{"compound": "Mn2Fe3Ni3", "space_group": "R-3m", "method": "r2SCAN meta-GGA", "remark": "doubtful", "heat of formation [eV atom⁻¹]": 0.0}
{"compound": "tetragonal hydrogen chloride (HCl)", "space_group": "I4mm", "system": "at 1.5 GPa", "method": "rev-vdW-DF2", "B_0 [GPa]": 15, "measured": "HCl (solid) at ambient pressure: bulk modulus 0.79 GPa"}
{"compound": "monoclinic tin monosulfide (SnS)", "space_group": "P21/m", "system": "+3% biaxial strain in the (010) plane", "method": "r2SCAN meta-GGA", "volume [Å³ per atom]": 26, "measured": "unstrained SnS (Pnma): volume 24.19 Å³/atom (diffraction)"}
{"compound": "hexagonal MgZnSn", "space_group": "P63/mmc", "method": "HSEsol", "volume [Å³ per atom]": 20}
{"compound": "tetragonal AgCo4", "space_group": "I4/m", "method": "PET-OMat-S (machine-learned potential)", "B_0 [GPa]": 160}
{"compound": "tetragonal Fe3Ir", "space_group": "P4/mmm", "system": "+1.2% biaxial strain in the (001) plane", "method": "TM", "density of states within about 0.2 eV of the Fermi energy [states/eV per atom]": 0.595, "Fermi-surface average of v_F [10⁵ m/s]": 3.539, "spin polarization P close to the Fermi level [%]": -10.42, "max. atomic spin moment m_s [Bohr magnetons]": 2.767, "E_strained − E_unstrained [meV per atom]": 2.905, "average in-plane stress (σ_xx + σ_yy)/2 (tensile > 0) [GPa]": 3.268}
{"compound": "Co3AgAl4", "space_group": "Im-3m", "method": "r2SCAN meta-GGA", "remark": "doubtful", "longitudinal acoustic velocity (polycrystalline average) [km/s]": 6.498, "polycrystalline shear wave velocity [km/s]": 3.754, "elastic Debye temperature θ_D [K]": 532.8}
{"compound": "orthorhombic PbHg2SnS4", "space_group": "Pmmm", "method": "HSE06 hybrid DFT", "remark": "doubtful: it includes the strain energy of another functional's geometry", "heat of formation [eV atom⁻¹]": -0.2}
{"compound": "trigonal Ge2HgS2Te", "space_group": "P-3m1", "method": "SCAN", "calculated VBM–CBM gap [eV]": 0.0}
{"compound": "YAgO2", "space_group": "R-3m", "method": "DFT-LDA", "G_H [GPa]": 30.77, "E_VRH [GPa]": 85.24, "C11 [GPa]": 179.5, "C12 [GPa]": 68.29, "C13 [GPa]": 91.03}
{"compound": "orthorhombic ordered LaCd3Si0.5Ge0.5", "space_group": "Amm2", "method": "r2SCAN meta-GGA", "volume [Å³ per atom]": 24}
{"compound": "face-centered cubic tantalum", "method": "EAM (force field)", "remark": "doubtful: the cell is unstable against strain in DFT", "C11 [GPa]": 71.28, "C12 [GPa]": 148.3, "C44 [GPa]": 69.47}